[revPBE0] Ga₃NP₂ (space group I4̄m2, tetragonal), -3% uniaxial strain along [001], other dimensions held: computed band gap = 1.99 eV
[HSE06+D3(BJ)] W4Se5STe2 (space group P1): computed band gap = 1.15 eV
[r2SCAN+D3(BJ)] Zr₂TiTe₂ (space group Cmcm, orthorhombic): computed band gap = 0.00 eV
[DFT-HSE06] α-PbO2-type SnO2 (space group Pbcn), +1.8% shear strain between [010] and [100]: computed band gap = 3.15 eV; vs expt.: SnO2 (Pbcn): band gap = 3.74 eV (film, optical transmission)
[PBEsol0] CsTiO₆I (space group P312, trigonal), -2% biaxial strain in the (0001) plane: computed band gap = 4.59 eV
[DD-r2SCANH] PbCd4Se5 (space group Imm2): computed band gap = 2.17 eV
[EV93] MgPb₃Sn₂Se₆ (space group C2/m, monoclinic), at 4 GPa: computed band gap = 0.24 eV
[vdW-DF] WTi₃CN (space group Amm2, orthorhombic): computed band gap = 0.00 eV
[GW (G0W0@PBEsol)] In₂GaAl₂Sb₅ (space group Imm2, orthorhombic): computed band gap = 0.90 eV
[DFT-HSE06] YAu₂Si₂ (space group I4/mmm, tetragonal), +4.5% shear strain between [110] and [001]: computed band gap = 0.00 eV
[DFT-r2SCAN] Pt4Pd3Al (space group I4/mmm): computed band gap = 0.00 eV
[B3LYP] MgCdHgZnO₄ (space group Cm, monoclinic): computed band gap = 1.51 eV
[WC] ScIrRhGa (space group F4̄3m, cubic): computed band gap = 0.00 eV
[GW (G0W0@r2SCAN)] Mg₂HfTiO₆ (space group R3, rhombohedral): computed band gap = 5.98 eV
[N12-SX] Sn₂TiS₃Se₃ (space group P3m1, trigonal), at 1 GPa: computed band gap = 0.97 eV
[HISS] Cu₂CdGeTe₄ (space group I4̄2m, tetragonal): computed band gap = 1.09 eV
[DD-r2SCANH] cinnabar-type mercury selenide (space group P3₂21, trigonal), +3% biaxial strain in the (11-20) plane, other dimensions held: computed band gap = 1.88 eV; vs expt.: unstrained HgSe (F-43m): band gap = 0.0 eV (zero-gap material)
[HISS] Cd₂HgSTe₂ (space group Imm2, orthorhombic): computed band gap = 1.25 eV
[DFT-HSE06] K2PdS2 (space group Immm): computed band gap = 2.24 eV
[DFT (LDA)] YCo₄Ga (space group F4̄3m, cubic): computed band gap = 0.00 eV
[rSCAN] Hf3N4 (space group C2/m), -2.25% biaxial strain in the (001) plane: computed band gap = 1.19 eV; vs expt.: unstrained Hf3N4 (cubic Th3P4 type, I-43d): band gap = 1.8 eV (nearly direct; spectroscopy combined with theory, soft X-ray spectroscopy)
[DD-RSH-CAM] CdZnSeTe (space group R3m, rhombohedral), +1.6% biaxial strain in the (10-10) plane: computed band gap = 1.55 eV
[HSE06+D3(BJ)] GaBiSe (space group P2₁/m, monoclinic), on the lattice of AlBiSe: computed band gap = 0.68 eV
[DFT-HSE06] Mg₂Zn₃O₅ (space group R3m, rhombohedral): computed band gap = 3.00 eV; vs expt.: Zn0.6Mg0.4O (alloy, wurtzite, P63mc): optical gap = 4.35 eV (film, 298 K, approximate, excitonic absorption edge, barrier layers, optical transmittance)